{"formula": "PbCdKCs", "sg": "Ama2", "case": "Ba_{K}, 25% Ba-doped", "xc": "HSE06", "computed widest band gap in the vicinity of the Fermi level [eV]": 0.391, "computed energy gap between occupied and unoccupied states [eV]": 0.000}
{"formula": "ordered Cd0.25Zn0.75O", "sg": "Pmm2", "xc": "ωB97X", "computed widest band gap in the vicinity of the Fermi level [eV]": 6.595, "computed energy gap between occupied and unoccupied states [eV]": 6.595, "experimental value": "Cd0.25Zn0.75O (alloy, P63mc): band gap 2.46 eV (film, near-band-edge luminescence)"}
{"formula": "α-cristobalite SiO2", "sg": "P41212", "xc": "SCAN0", "computed widest band gap in the vicinity of the Fermi level [eV]": 8.439, "computed energy gap between occupied and unoccupied states [eV]": 8.439, "experimental value": "SiO2 (amorphous, fused silica): band gap 9.0 eV (298 K)"}
{"formula": "SbTeBr", "sg": "P3m1", "case": "As_{Te}, 1 out of 9", "xc": "r2SCAN+D3(BJ)", "computed widest band gap in the vicinity of the Fermi level [eV]": 0.982, "computed energy gap between occupied and unoccupied states [eV]": 0.000}
{"formula": "GaAlSSe2", "sg": "Cc", "case": "neutral Al vacancy, 30-atom cell", "xc": "PBE0-1/3", "computed widest band gap in the vicinity of the Fermi level [eV]": 2.218, "computed energy gap between occupied and unoccupied states [eV]": 2.218, "total magnetic moment per cell [μ_B]": 1, "maximum local spin moment [μ_B]": 0.383}
{"formula": "Pt2PdSrO6", "sg": "Cmmm", "case": "Ni_{Pd}, 1 out of 4", "xc": "N12-SX", "computed widest band gap in the vicinity of the Fermi level [eV]": 1.784, "computed energy gap between occupied and unoccupied states [eV]": 1.784}
{"formula": "scheelite-type barium tungsten oxide", "sg": "I4_1/a", "case": "In_{W}, 1 out of 8", "xc": "HSE06", "computed widest band gap in the vicinity of the Fermi level [eV]": 3.652, "computed energy gap between occupied and unoccupied states [eV]": 0.391, "total magnetic moment per cell [μ_B]": 3, "maximum local spin moment [μ_B]": 0.670}
{"formula": "InAg2BSe4", "sg": "I-4", "xc": "HSE06", "computed widest band gap in the vicinity of the Fermi level [eV]": 1.516, "computed energy gap between occupied and unoccupied states [eV]": 1.516}
{"formula": "CdYbNa2Sb2", "sg": "Pmc2_1", "xc": "PBEsol0", "computed widest band gap in the vicinity of the Fermi level [eV]": 1.421, "computed energy gap between occupied and unoccupied states [eV]": 1.421}
{"formula": "ZrAgScSe4", "sg": "Imma", "case": "Lu_{Sc}, 1 out of 4", "xc": "mTASK", "computed widest band gap in the vicinity of the Fermi level [eV]": 1.043, "computed energy gap between occupied and unoccupied states [eV]": 1.043}
{"formula": "titanium trisulphide", "sg": "P2_1/m", "case": "Hf_{Ti}, 1 out of 8", "xc": "HSE06+D3(BJ)", "computed widest band gap in the vicinity of the Fermi level [eV]": 1.191, "computed energy gap between occupied and unoccupied states [eV]": 1.191, "experimental value": "undoped TiS3 (P21/m): band gap 1.07 eV (optical absorption)"}
{"formula": "Zn6MgS3Te4", "sg": "Cm", "case": "P_{Te} (site 3 of 4), 1 out of 12", "xc": "r2SCAN", "computed widest band gap in the vicinity of the Fermi level [eV]": 1.583, "computed energy gap between occupied and unoccupied states [eV]": 0.000}
{"formula": "Ga2Se2Te", "sg": "I4_1md", "case": "P_{Se}, 1 out of 12", "xc": "HSE06", "computed widest band gap in the vicinity of the Fermi level [eV]": 2.125, "computed energy gap between occupied and unoccupied states [eV]": 0.000}
{"formula": "HfCuInSe3", "sg": "Cmcm", "case": "neutral Cu_{Hf}, 36-atom supercell", "xc": "r2SCAN+rVV10", "remark": "doubtful: the moment doesn't fit the electron count, so bands are partly filled on this k-mesh", "computed widest band gap in the vicinity of the Fermi level [eV]": 0.592, "computed energy gap between occupied and unoccupied states [eV]": 0.000}
{"formula": "Sn2GeSi3N8", "sg": "C2/m", "case": "In_{Si} (6-fold site), 1 out of 6", "xc": "r2SCAN", "computed widest band gap in the vicinity of the Fermi level [eV]": 1.403, "computed energy gap between occupied and unoccupied states [eV]": 0.000}
{"formula": "copper zinc silicon selenide", "sg": "Pmn2_1", "case": "Cl_{Se} (site 3 of 3), 1 out of 16", "xc": "r2SCAN+D3(BJ)-ATM", "computed widest band gap in the vicinity of the Fermi level [eV]": 0.870, "computed energy gap between occupied and unoccupied states [eV]": 0.000, "experimental value": "undoped Cu2ZnSiSe4 (orthorhombic, wurtzite-derived, Pmn21): band gap 2.2 eV"}
{"formula": "Ga3Cu3Se2Te4", "sg": "Cc", "xc": "r2SCAN", "computed widest band gap in the vicinity of the Fermi level [eV]": 0.459, "computed energy gap between occupied and unoccupied states [eV]": 0.459}
{"formula": "sodium ferrite", "sg": "Pc", "xc": "HSE12s", "computed widest band gap in the vicinity of the Fermi level [eV]": 5.114, "computed energy gap between occupied and unoccupied states [eV]": 5.114, "maximum local spin moment [μ_B]": 4.039, "experimental value": "NaFeO2 (β, Pna21): ordered moment 4.2 μB (for Fe, 290 K)"}
{"formula": "SrCa2O3", "sg": "P-3m1", "case": "Y substituting for Ca, 1 in 8", "xc": "r2SCAN", "computed widest band gap in the vicinity of the Fermi level [eV]": 3.785, "computed energy gap between occupied and unoccupied states [eV]": 0.000}
{"formula": "B5P2As2Sb", "sg": "Imm2", "case": "C_{B} (next to 2 As and 2 Sb), 1 out of 25", "xc": "HSE06", "computed widest band gap in the vicinity of the Fermi level [eV]": 1.153, "computed energy gap between occupied and unoccupied states [eV]": 0.000}
{"formula": "SnGe5Te6", "sg": "Pm", "case": "neutral Te vacancy (site 1 of 4), 24-atom cell", "xc": "HSE06", "computed widest band gap in the vicinity of the Fermi level [eV]": 0.245, "computed energy gap between occupied and unoccupied states [eV]": 0.000}
{"formula": "Ga8N7P", "sg": "Cm", "case": "neutral V_{N} (site 3 of 5), 32-atom supercell", "xc": "HSE06", "computed widest band gap in the vicinity of the Fermi level [eV]": 0.856, "computed energy gap between occupied and unoccupied states [eV]": 0.000}
{"formula": "zinc aluminate spinel", "case": "Pb_{Zn}, 1 out of 4", "xc": "r2SCAN+rVV10", "computed widest band gap in the vicinity of the Fermi level [eV]": 2.225, "computed energy gap between occupied and unoccupied states [eV]": 2.225}
{"formula": "Sr2AuBiO6", "sg": "C2/m", "case": "neutral Au vacancy, 50-atom cell", "xc": "r2SCAN", "remark": "doubtful", "computed widest band gap in the vicinity of the Fermi level [eV]": 1.034}